As₂CaO₈Pt (C2/m, monoclinic), biaxially strained by -1% in the (001) plane / DFT-r2SCAN / computed Eg: 1.96 eV
scheelite-type LuVO4 (I41/a) / DFT-HSE06 / computed Eg: 4.18 eV; vs observed: LuVO4 (I41/amd): band gap = 3.79 eV (normal-incidence reflectance maximum)
Cd₂SSe₃Zn₂ (Amm2, orthorhombic) / r²SCAN+D3(BJ) / computed direct band gap: 1.313 eV
AlInScSn (Pmmm, orthorhombic) / revTPSS (remark: doubtful) / mean magnitude of the group velocity on the Fermi surface: 5.972 10⁵ m/s